First-principles data

formula  method  crystallographic density D<sub>x</sub> [g/cm³]  average distance from each atom to its closest neighbor [Å]  cell parameter a [Å]  minimum distance from Ag to any other atom [Å]  measured
β′-AgZn  PBEsol  9.486  2.701  3.118  2.701  a = 3.156 Å (diffraction)